zinc-blende AlP (space group #216), at 1.5 GPa | PBE+D3 | calculated E$_{g}$^dir 3.405 eV; vs lab value: AlP (F-43m) at ambient pressure: smallest direct gap 3.62 eV (experimental value from Madelung's handbook)
Si-II | WC | volume 15.1 Å³/atom; vs lab value: Si (Fd-3m): volume 20.02 Å³/atom (diffraction)
ZB GaAs, (001)-plane biaxial strain: -3% | MS2 | ΔE vs. the undeformed cell 14.75 meV per atom | average in-plane stress (tensile positive) -4.118 GPa
ordered Ta$_{0.5}$Nb$_{0.5}$RuSb (space group #115) | PBEsol | bulk modulus 190 GPa
LaPb$_{3}$ (space group #221) | PET-OMAD-S (machine-learned potential) | Voigt–Reuss–Hill shear modulus 8.71 GPa | polycrystalline Young's modulus (Hill) 24.53 GPa | stiffness matrix element C11 47.96 GPa | stiffness matrix element C12 42.83 GPa | stiffness matrix element C44 18.48 GPa | isotropic Poisson ratio (VRH) 0.408
AlBN$_{2}$ (space group #115) | PET-OMAD-S (machine-learned potential) | bulk modulus 261 GPa
BAl$_{2}$As$_{3}$ (space group #119) | PBEsol | volumetric mass density 4.076 g/cm³ | mean distance to the closest neighbouring atom 2.302 Å | lattice constant a 3.767 Å | c-axis length 16.62 Å | avg. NN distance at the B site (4 neighbors) 2.194 Å
InAuCuSn (space group #156) | PBEsol | enthalpy of formation -0.15 eV atom⁻¹
galena (PbS) (space group #225), input structure: Pmmn, No. 59 | LDA | elastic Debye temperature θ$_{D}$ 240.0 K; vs lab value: Debye temperature 227 K (cubic, single crystal)
fcc Li | r2SCAN | density of electronic states g(E) within roughly 0.4 eV on either side of the Fermi level 0.441 states/eV per atom | direction-averaged ω$_{p}$ 6.907 eV | direction-averaged resistivity scaling figure of merit (ρ$_{0λ}$) 9.575 10⁻¹⁶ Ω m²; vs lab value: Li (Im-3m): plasma energy 6.4 eV (by fitting optical data)
TaAs$_{2}$ (space group #139) | PBE | volume 17.0 Å³/atom
OsSe$_{2}$ (space group #136) | PBEsol | volumetric mass density 9.632 g/cm³ | mean distance to the closest neighbouring atom 2.433 Å | lattice constant a 5.574 Å | c-axis length 3.864 Å | avg. NN distance at the Se site (3 neighbors) 2.445 Å